Simulation summary

## MgCdHg4Te6 (P3m1), +1% biaxial strain in the (0001) plane
MN15 results
calculated Eg^dir: 1.126 eV

## Li2CuPS4 (I-4)
HSE results
calculated Eg^dir: 3.379 eV
directional harmonic mean hole mass ⟨1/mh*⟩⁻¹: 1.138 m_e

## Bi4Se3O4 (#38)
HSE results
calculated Eg^dir: 1.604 eV

## Pb2Sn2S2TeSe (#6), +1.2% uniaxial strain along [100]
evGW0@r2SCAN results
calculated Eg^dir: 1.426 eV

## Sn2Ge3SiN8 (#160), +1.5% uniaxial strain along [0001], other dimensions held
r2SCANh results
calculated Eg^dir: 2.494 eV

## Be2Si2P3As (#5)
WC results
calculated Eg^dir: 1.003 eV

## PtTiSi (#216), +1% biaxial strain in the (001) plane, other dimensions held
DD-RSH-CAM results
calculated Eg^dir: 2.433 eV

## wurtzite InP
DFT-LDA results
calculated Eg^dir: 0.416 eV
experimental value: InP (P63mc): band gap = 1.42 eV (nanostructure, 300 K, photoluminescence)

## MoSrO4 (#141), on the lattice of BaMoO4
GGA-PBEsol results
calculated Eg^dir: 3.934 eV

## ZnBeTe2 (#156), -2.25% biaxial strain in the (0001) plane
vdW-DF3-opt1 results
calculated Eg^dir: 1.773 eV

## InZn3ScO6 (#160), at 4 GPa
evGW0@r2SCAN results
calculated Eg^dir: 3.398 eV

## gamma-InSe, at 4 GPa
HSE06+D3(BJ) results
calculated Eg^dir: 1.299 eV
experimental value: InSe (rhombohedral, R3m) at ambient pressure: smallest direct gap = 1.35 eV

## SiSe2 (#122)
HSE results
calculated Eg^dir: 3.567 eV

## ferroelectric NbLiO3 (#161), +1.2% uniaxial strain along [0001]
DD-r2SCANH results
calculated Eg^dir: 5.793 eV
experimental value: unstrained NbLiO3 (R3c): smallest direct gap = 4.0 eV (single crystal, 298 K, direct transition)

## B7NP6 (#119)
GW (G0W0@r2SCAN) results
calculated Eg^dir: 1.329 eV

## Sn2LaNaO6 (#146)
GGA-PBEsol results
calculated Eg^dir: 2.390 eV

## TlMgCl3 (#221)
AM05 results
calculated Eg^dir: 4.346 eV

## SnZrBa2O6 (#225), at 6 GPa
TASK results
calculated Eg^dir: 5.900 eV
experimental value: BaZr0.5Sn0.5O3 (alloy, Pm-3m) at ambient pressure: band gap = 4.2 eV (UV-vis diffuse reflectance at room temperature)

## HgCN2 (#14)
vdW-DF-cx results
calculated Eg^dir: 2.179 eV

## cubic ZnO2, +0.5% biaxial strain in the (110) plane
GW (G0W0@HSE06) results
calculated Eg^dir: 5.696 eV

## MgS (#160)
DD-RSH-CAM results
calculated Eg^dir: 5.520 eV

## Al2AsSbO8 (Cmmm)
HSE results
calculated Eg^dir: 3.799 eV

## Ga5NAs4 (I-4)
HISS results
calculated Eg^dir: 1.776 eV
directional harmonic mean hole mass ⟨1/mh*⟩⁻¹: 0.231 m_e
polycrystalline shear modulus in the Voigt-Reuss-Hill approximation: 61.13 GPa
E_VRH: 151.3 GPa
elastic stiffness constant C11: 165.6 GPa
elastic stiffness constant C12: 54.03 GPa

## InScY2N4 (#65), at 2 GPa
vdW-DF results
calculated Eg^dir: 0.932 eV

## zincblende BP (#216), +2% uniaxial strain along [110], other dimensions held
B1WC results
calculated Eg^dir: 4.166 eV
experimental value: BP (F-43m): smallest direct gap = 4.25 eV (film, photo- and electroreflectance)

## AlScCl6 (#5), on the lattice of YAlCl6
r2SCAN+D3(BJ) results
calculated Eg^dir: 3.962 eV

## AlGa3Se4F4 (P3m1), on the lattice of AlGa3S4F4
rVV10 results
calculated Eg^dir: 2.551 eV

## cubic perovskite HgCsF3 (#221)
LDA (VWN) results
calculated Eg^dir: 2.478 eV

## In3Sc3BN7 (#160)
HSE results
remark: doubtful: the step to a band edge, which was taken from another method's bands, may not hold here
calculated Eg^dir: 1.623 eV

## CuSrSeF (#129), +2% uniaxial strain along [110], other dimensions held
HSE results
calculated Eg^dir: 2.320 eV
strain energy: 2.134 meV per atom
uniaxial stress (tension positive): 1.809 GPa
experimental value: CuSrSeF (P4/nmm): optical gap = 2.8 eV (at an unstated temperature, by optical transmission, on a film)

## ZnPb5S5Te (#8)
HSE results
calculated Eg^dir: 1.598 eV
directional harmonic mean hole mass ⟨1/mh*⟩⁻¹: 0.327 m_e

## LiO (P-6m2), at 8 GPa
GLLB-SC results
calculated Eg^dir: 4.115 eV
experimental value: LiO (P63/mmc) at ambient pressure: optical gap = 3.0 eV (powder, 295 K, UV/Vis diffuse reflectance)